{"formula": "tetragonal SnSb", "sg": "P4/mmm", "case": "-0.75% [110] uniaxial strain", "xc": "PBE", "V/N [A^3/atom]": 29.6, "lab value": "unstrained SnSb (Fm-3m): volume = 28.79 Å³/atom (diffraction)"}
{"formula": "siderite (FeCO3)", "sg": "R-3c", "xc": "PBEsol", "density of states within about 0.2 eV of the Fermi energy [states/eV per atom]": 0.902, "degree of spin polarisation around E_F [%]": -100, "largest local magnetic moment (spin contribution) [μ_B]": 3.587, "lab value": "ordered moment = 5 μB (calcite type, for Fe, neutron diffraction)"}
{"formula": "TaCd3", "sg": "Pm-3m", "case": "+1% biaxial strain in the (001) plane, other dimensions held", "xc": "PET-OMat-S (machine-learned potential)", "energy relative to the unstrained structure [meV per atom]": 2.667, "direction-averaged in-plane stress σ_ip (positive for tension) [GPa]": 2.054}
{"formula": "La2RuAlO6", "sg": "P4/mmm", "xc": "PBE", "elastic constant C33 [GPa]": 375.2, "elastic constant C44 [GPa]": 51.94, "Hill-averaged Poisson ratio": 0.330, "longitudinal wave speed c_L in a polycrystal [km s⁻¹]": 6.423, "speed of sound (shear waves, polycrystal) [km s⁻¹]": 3.235, "θ_D from the mean sound velocity [K]": 474.6}